DFT results

tetragonal strontium titanate; PBE; mean electron mass: 0.58 m_e; vs experiment: electron mass = 1.5 m_e (single crystal, quantum oscillations)
MoSeTe (Pmma), two-dimensional crystal, 2 layers thick; PBE+D3(BJ); mean electron mass: 0.68 m_e
KNa5Au2O2 (I4/mmm); PBEsol; mean electron mass: 0.26 m_e
Bi2Sb2S3Se3 (Cm); r2SCAN; mean electron mass: 0.21 m_e
InGa3SbP3 (R3m); PBE (remark: doubtful: the gap is so narrow that the bands may be inverted); mean electron mass: 0.06 m_e
lithium barium hydride (Pm-3m); r2SCAN; mean electron mass: 0.41 m_e
hexagonal CdH2O2, two-dimensional crystal, thickness 1 layer; r²SCAN+rVV10; mean electron mass: 0.45 m_e
Sc2GaAlN4 (Cm); PBE; mean electron mass: 0.41 m_e
Mg4H2O5 (P-3m1); revPBE+D3(BJ); mean electron mass: 0.40 m_e
MgCdCl4 (C2/m); PBE+D3(BJ); mean electron mass: 0.45 m_e
chromium(III) oxychloride (Pmmn); r²SCAN+rVV10; mean electron mass: 1.51 m_e
Y2ScInN4 (Cm); PBE; mean electron mass: 0.38 m_e